Simulation summary

Experiment gives BiI3 (R-3) a band gap of 1.69 eV (optical absorption). Calculations on rhombohedral BiI3 (R-3) with DD-r²SCANH with spin-orbit coupling yield a calculated bandgap energy of 2.26 eV.
In experiments on CsAuO (tetragonal, KAgO type, I-4), the density is 7.26 g/cm³ (directly measured density). With r2SCAN meta-GGA, we obtain for tetragonal CsAuO (cesium gold oxide) (#139) a mass density of 7.09 g/cm3, an E_compound − E_competing phases of -76 meV per atom and a crystal binding energy relative to isolated atoms of 3.26 eV per atom.
With r2SCAN meta-GGA, we obtain for tetragonal Li2CdSnS4 (lithium cadmium tin sulfide) (#121) a heat of formation of -1.01 eV per atom.
With HSE06 hybrid DFT, we obtain for cubic Cs2LuCuBr6 (cesium lutetium copper bromide) (#225) a calculated lowest direct bandgap of 4.07 eV.
Calculations on tetragonal Zr2TcIn intermetallic (#123) with r2SCAN meta-GGA yield a total magnetic moment per atom of 0.00 μ_B/atom.
Calculations on RbAu(IO3)4 (P1) with r²SCAN, static, by perturbation theory yield a powder d_eff in the static limit of 10.40 pm/V and a static SHG coefficient d for parallel polarizations in the optimal direction of 19.69 pm/V.
Calculations on orthorhombic ordered CuTe0.75Se0.25 (#25) with r²SCAN+rVV10 yield a photon-energy span of the optically clear window above the lowest-lying plasmon mode of 0.00 eV, a width of the hyperbolic energy window of 0.00 eV, a CIELAB chroma C*ab of 62, a color coordinate L* of 81, a colour coordinate a* of 8 and a color coordinate b* of 62.
With r²SCAN+rVV10, we obtain for Li2ZnF4 (C2/m) a static dielectric constant κ of 6.6.
With GGA-PBEsol, we obtain for cubic Pd4HgIn3 intermetallic (#229) an average volume per atom of 17.1 Å^3/atom.
With HSE06 hybrid DFT, we obtain for trigonal Cs2Al2As2O7 (#164) a calculated lowest direct bandgap of 5.54 eV, a mass density of 3.88 g/cm3 and an E_compound − E_competing phases of 16 meV per atom.
Calculations on cubic Ir2GaSi (iridium gallium silicide) (#225) with r²SCAN, from the Fermi surface yield an average plasma frequency ωp of 6.45 eV.
With r2SCAN meta-GGA, we obtain for TaNbSe2Cl2 (Pmn21) a conduction-band effective mass of 0.93 mₑ.